cesium fluorosilicate (Cs2SiF6) (space group No. 225) | r2SCAN meta-GGA | volume 19.5 Å^3/atom; vs experiment: volume = 19.52 Å³/atom (diffraction)